First-principles data

compound  space group  case  method  remark  result  measured
trigonal ordered Cd0.5Hg0.5S0.5Se0.5  P3m1  uniaxial [11-20] strain of -0.75%  DFT (LDA)  -  strain energy 0.152 meV atom⁻¹; uniaxial stress (tension positive) -0.259 GPa  -
tetragonal Pb2HfSnO6  P4mm  P4mm ordering, 67% unlike pairs  rev-vdW-DF2  -  V/N 14.3 Å3/atom  -
rhombohedral HfSiC2  R3m  biaxial ε_∥ = -1%, (0001) plane  rev-vdW-DF2  -  strain energy 2.765 meV atom⁻¹; mean biaxial stress (tension positive) -3.412 GPa  -
ZrTaAlC  P-6m2  -  DFT (PBE)  -  heat of formation -0.66 eV atom⁻¹  -
InAlSb2  R3m  -  DFT (PBE)  -  V/N 33.2 Å3/atom  -
monoclinic InS  C2/m  biaxial ε_∥ = -0.5%, (001) plane  r²SCAN+rVV10  -  lowest ω_opt(Γ) (< 0 if imaginary) 65.00 cm^-1  -
cubic AlF3  -  biaxial ε_∥ = +1%, (001) plane  DFT (LDA)  -  V/N 11.6 Å3/atom  unstrained AlF3 (R-3c): volume = 10.90 Å³/atom (diffraction)
rocksalt YSe  Fm-3m  -  DFT (PBEsol)  -  unit-cell parameter a 5.684 angstrom; density 6.072 g/cm^3; mean nearest-neighbour distance 2.842 angstrom; shortest Y–X distance (X in the first shell) 2.842 angstrom; maximum first-shell bond length around yttrium 2.842 angstrom  a = 5.75 Å (diffraction)
SnCdO2  -  sheet  DFT (r2SCAN)  doubtful  CBM depth below vacuum 1.74 eV  -
orthorhombic Ag6SnSb  Pmm2  +3% biaxial strain in (001), no Poisson relaxation  DFT (PBE)  doubtful  strain energy 17.35 meV atom⁻¹  -
cubic Laves phase Au2Pb  -  biaxial ε_∥ = -1%, (001) plane  DFT (PBE)  -  calculated band-gap energy 0.00 eV  unstrained Au2Pb (Fd-3m): band gap = 0 eV (a metal, no gap)
rhombohedral K4ZnP2  R-3m  -  DFT (PBE)  -  V/N 34.7 Å3/atom  volume = 34.53 Å³/atom (diffraction)
rhombohedral ordered In0.6Al0.4P0.4As0.6  R3m  -  MACE-MPA-0 (machine-learned potential)  -  heat of formation -0.33 eV atom⁻¹  -
rhombohedral HfNb4C5  R-3m  -  r²SCAN+rVV10  -  V/N 11.4 Å3/atom  -
Cd2SSe  P3m1  +2.25% biaxial strain in the (0001) plane  GW (G₀W₀@PBE)  -  calculated minimum direct band gap 1.531 eV  -
monoclinic Te2SiO6  P21/c  -  PW91  -  CBM effective mass 0.91 mₑ  -